Calculated properties

DFT-LDA predicts that CdI2-type hafnium diselenide has a volume per atom of 23.3 Å³/atom. GGA-PBE gives Sn<sub>8</sub>AuSb (C222) ((100) in-plane biaxial strain of +3%) a volume per atom of 29.1 Å³/atom. GGA-PBEsol predicts that ordered Cd<sub>0.875</sub>Hg<sub>0.125</sub>Se (P3m1) has a volume per atom of 28.3 Å³/atom. MACE-MPA-0 (machine-learned potential) predicts that In<sub>2</sub>ZnSiO<sub>6</sub> (P-6m2) has a volume per atom of 12.2 Å³/atom. GGA-PBEsol gives CuCd2ZnO4 (P3m1) a volume per atom of 13.7 Å³/atom. revPBE gives HfO<sub>2</sub> (hafnium dioxide) (P4<sub>2</sub>/nmc) a volume per atom of 11.5 Å³/atom. Experimentally, HfO2 (P21/c) has a volume of 11.53 Å³/atom (diffraction). GGA-PBE predicts that PtV<sub>6</sub>Si (Pm-3) has a volume per atom of 13.5 Å³/atom. GGA-PBE predicts that tetragonal tungstic oxide (P4/nmm) has a volume per atom of 14.2 Å³/atom. In the lab, WO3 (P4/nmm) shows a volume of 13.83 Å³/atom (diffraction).